{"formula": "vanadium telluride V2Te", "sg": "P4/nmm, no. 129", "case": "nitrogen substitutional on tellurium, 1 in every 8 substituted", "xc": "HSE12", "density of states N(E) averaged over approximately E_F ± 0.4 eV [states/eV per atom]": 0.434}
{"formula": "rock-salt chromium nitride", "sg": "Fm-3m, no. 225", "lab value": "ordered moment = 2.4 μB (for Cr, in the orthorhombic phase below the Néel point, by neutron diffraction)", "xc": "OFR2", "remark": "not the ground state", "density of states N(E) averaged over approximately E_F ± 0.4 eV [states/eV per atom]": 0.782, "spin polarisation near the Fermi level [%]": 66.51, "largest on-site spin moment [μB]": 2.435}
{"formula": "intermetallic VIrCoGa", "sg": "F-43m, no. 216", "xc": "TM", "density of states N(E) averaged over approximately E_F ± 0.4 eV [states/eV per atom]": 0.475, "spin polarisation near the Fermi level [%]": 84.80, "largest on-site spin moment [μB]": 1.449}
{"formula": "ZrInSb2", "sg": "Amm2", "xc": "r²SCAN", "density of states N(E) averaged over approximately E_F ± 0.4 eV [states/eV per atom]": 0.327}
{"formula": "intermetallic Ti3Sn", "sg": "Pm-3m, no. 221", "case": "molybdenum substitutional on tin, 1 in every 8 substituted", "xc": "r²SCAN+D3(BJ)", "density of states N(E) averaged over approximately E_F ± 0.4 eV [states/eV per atom]": 1.231}
{"formula": "Mg2TiPd9", "sg": "P4/mmm", "case": "neutral Pd-on-Mg antisite, 48-atom cell", "xc": "HSE", "density of states N(E) averaged over approximately E_F ± 0.4 eV [states/eV per atom]": 0.558}
{"formula": "ZrSi2 (zirconium disilicide)", "sg": "C2/c, no. 15", "case": "sodium substitutional on zirconium, 1 in every 10 substituted", "xc": "optB88-vdW", "density of states N(E) averaged over approximately E_F ± 0.4 eV [states/eV per atom]": 0.226}
{"formula": "Pt6Pd4Si5", "sg": "C2", "xc": "HSE03", "density of states N(E) averaged over approximately E_F ± 0.4 eV [states/eV per atom]": 0.274}
{"formula": "tantalum niobium carbide TaNb3C2", "sg": "Pmn21, no. 31", "case": "neutral carbon vacancy (next to 4 Nb and 2 Ta), simulation box of 24 atoms", "xc": "r²SCAN", "density of states N(E) averaged over approximately E_F ± 0.4 eV [states/eV per atom]": 0.479}
{"formula": "Zr8In4AlGa3", "sg": "I4/mmm", "xc": "r²SCAN", "density of states N(E) averaged over approximately E_F ± 0.4 eV [states/eV per atom]": 0.556, "Zr2InAl–Zr2InGa mixing energy (P4/mmm endmembers as reference) [meV/atom]": 1.682}
{"formula": "intermetallic Ca3Cu4", "sg": "R-3, no. 148", "xc": "r²SCAN", "density of states N(E) averaged over approximately E_F ± 0.4 eV [states/eV per atom]": 0.444}
{"formula": "MoPd2Ge3", "sg": "Pmc21", "case": "neutral Mo-on-Pd antisite (5-fold site), 24-atom cell", "xc": "AM05", "density of states N(E) averaged over approximately E_F ± 0.4 eV [states/eV per atom]": 0.431}
{"formula": "Zr4CuAs", "sg": "P4/mcc", "case": "Pd substituting for Cu, 1 in 4", "xc": "HISS", "density of states N(E) averaged over approximately E_F ± 0.4 eV [states/eV per atom]": 0.624}
{"formula": "LuB12", "sg": "Fm-3m", "xc": "rev-vdW-DF2", "density of states N(E) averaged over approximately E_F ± 0.4 eV [states/eV per atom]": 0.075}
{"formula": "intermetallic Ag14GaSn", "sg": "Amm2, no. 38", "case": "neutral interstitial silver, simulation box of 32 atoms", "xc": "GGA-PBEsol", "density of states N(E) averaged over approximately E_F ± 0.4 eV [states/eV per atom]": 0.253}
{"formula": "TaW3Se6Te2", "sg": "Pmm2", "case": "Bi substituting for Se (site 1 of 3), 8.33% Bi", "xc": "r²SCAN-L", "density of states N(E) averaged over approximately E_F ± 0.4 eV [states/eV per atom]": 0.439}
{"formula": "vanadium titanium molybdenum sulfide V2TiMoS8", "sg": "Pmm2, no. 25", "case": "phosphorus substitutional on sulfur (next to 2 Mo and 1 V), 6.25% P substitution", "xc": "rVV10", "density of states N(E) averaged over approximately E_F ± 0.4 eV [states/eV per atom]": 0.559, "largest on-site spin moment [μB]": 0.802}
{"formula": "ZrTa5Al2C4", "sg": "P-3m1", "case": "Nb substituting for Ta (site 3 of 3), 1 in 20", "xc": "r²SCAN", "density of states N(E) averaged over approximately E_F ± 0.4 eV [states/eV per atom]": 0.244}
{"formula": "intermetallic NbVRu2", "sg": "P4/mmm, no. 123", "xc": "GGA-PBEsol", "density of states N(E) averaged over approximately E_F ± 0.4 eV [states/eV per atom]": 0.901}
{"formula": "intermetallic Mg3Ir2RhIn3", "sg": "P-62m, no. 189", "case": "neutral boron at an interstitial site, simulation box of 27 atoms", "xc": "HSE12", "density of states N(E) averaged over approximately E_F ± 0.4 eV [states/eV per atom]": 0.291}
{"formula": "ScSi2 (scandium disilicide)", "sg": "C2/c, no. 15", "case": "lutetium substitutional on scandium, 1 in every 16 substituted", "xc": "r²SCAN", "density of states N(E) averaged over approximately E_F ± 0.4 eV [states/eV per atom]": 0.379}
{"formula": "intermetallic Pd3Pt3AlIn", "sg": "C2/m, no. 12", "xc": "SCAN+rVV10", "density of states N(E) averaged over approximately E_F ± 0.4 eV [states/eV per atom]": 0.673, "Pd6AlIn–Pt6AlIn mixing energy (Fm-3m endmembers as reference) [meV/atom]": -6.497}
{"formula": "intermetallic Ti5Ru4Ga", "sg": "P4/mmm, no. 123", "case": "neutral ruthenium-on-gallium antisite defect, simulation box of 40 atoms", "xc": "GGA-PBEsol", "density of states N(E) averaged over approximately E_F ± 0.4 eV [states/eV per atom]": 0.477}
{"formula": "intermetallic La2Ag3Cu2", "sg": "C2/m, no. 12", "case": "neutral nitrogen at an interstitial site, simulation box of 28 atoms", "xc": "vdW-DF-C09", "density of states N(E) averaged over approximately E_F ± 0.4 eV [states/eV per atom]": 0.564}
{"formula": "intermetallic Ta2W5Mo", "sg": "Pbam, no. 55", "case": "neutral tungsten vacancy (site 2 of 3), simulation box of 32 atoms", "xc": "GGA-PBEsol", "density of states N(E) averaged over approximately E_F ± 0.4 eV [states/eV per atom]": 0.562}
{"formula": "Ti2Rh3Cu", "sg": "P-3m1", "xc": "HISS", "density of states N(E) averaged over approximately E_F ± 0.4 eV [states/eV per atom]": 0.191}
{"formula": "zirconium niobium molybdenum sulfide ZrNb2MoS8", "sg": "P3m1, no. 156", "case": "neutral molybdenum-on-niobium antisite defect (site 2 of 2), simulation box of 36 atoms", "xc": "mBEEF", "remark": "doubtful: a missing or small moment may come from starting with too little spin, or none", "density of states N(E) averaged over approximately E_F ± 0.4 eV [states/eV per atom]": 0.345, "spin polarisation near the Fermi level [%]": -12.20, "net spin magnetisation per cell [μB]": 1.337, "largest on-site spin moment [μB]": 0.368}
{"formula": "In4Al2N3P3", "sg": "Cm, no. 8", "case": "neutral nitrogen vacancy (2-fold site), simulation box of 36 atoms", "xc": "HSEsol", "density of states N(E) averaged over approximately E_F ± 0.4 eV [states/eV per atom]": 0.093}
{"formula": "MgPd7Sb2As2", "sg": "C2/m", "case": "P substituting for As, 1 in 8", "xc": "HSE03", "density of states N(E) averaged over approximately E_F ± 0.4 eV [states/eV per atom]": 0.380}
{"formula": "copper zinc germanide Cu9Zn2Ge", "sg": "P4/mmm, no. 123", "case": "neutral copper vacancy (site 2 of 4), simulation box of 48 atoms", "xc": "r²SCAN", "density of states N(E) averaged over approximately E_F ± 0.4 eV [states/eV per atom]": 0.281}
{"formula": "intermetallic V2MoAl", "sg": "P42/mmc, no. 131", "case": "chromium substitutional on molybdenum, 1 in every 8 substituted", "xc": "GGA-PBEsol", "density of states N(E) averaged over approximately E_F ± 0.4 eV [states/eV per atom]": 1.211}
{"formula": "intermetallic Ti3Co2Ga3", "sg": "P31m, no. 157", "case": "neutral cobalt vacancy, simulation box of 24 atoms", "xc": "HSE", "density of states N(E) averaged over approximately E_F ± 0.4 eV [states/eV per atom]": 0.371}